Simulation summary

formula	space group	case	functional	remark	result	experimental value
MoReTe4	P-6m2	-	r²SCAN	-	density of states N(E) averaged over approximately EF ± 0.2 eV 0.319 states/eV per atom; spin polarisation near the Fermi level 78.22 %; largest local magnetic moment (spin contribution) 1.002 μ_B	-
rhombohedral InO6Sc3	R3	-	LDA	-	electron effective mass 0.60 m_0	-
cubic FeS8Ti4	F-43m	-	PBEsol	-	average volume per atom 18.1 Å3/atom	FeS8Ti4 (C2/m): volume = 17.82 Å³/atom (diffraction)
cubic perovskite strontium tin oxide	-	-	LAK	-	average volume per atom 13.7 Å3/atom	SrSnO3 (Pnma): volume = 13.07 Å³/atom (diffraction)
Zn4GeSi3Sb8	P-4	-	PBE	-	average volume per atom 29.0 Å3/atom	-
delafossite CoO2Pd	R-3m	-	r²SCAN	doubtful	density of states N(E) averaged over approximately EF ± 0.2 eV 0.121 states/eV per atom	-
TiWO5	Pm	-1.2% uniaxial strain along [001]	PBE	-	computed Eg 1.25 eV	-
hexagonal CaHgOS	P63mc	(0001) biaxial strain, ε = -0.8%	PBEsol	-	frequency of the lowest Γ-point optical mode (negative values denote imaginary frequencies) 18.72 cm⁻¹	-